Compound, Space group, expt., Method, Result
trigonal Mg4Sn3SiN8, P3m1, -, hybrid DFT (HSE06), calculated lowest direct bandgap 0.874 eV
4H-silicon carbide, P63mc, "SiC (24-layer polytype, R3m): volume 10.37 Å³/atom (diffraction)", DFT-PBE, atomic volume 10.5 A^3/atom
Bi4PO4Cl, C2/m, -, SevenNet-l3i5 (machine-learned potential), enthalpy of formation -0.93 eV per atom
LiRuPb2, Fm-3m, -, SevenNet-l3i5 (machine-learned potential), enthalpy of formation 0.06 eV per atom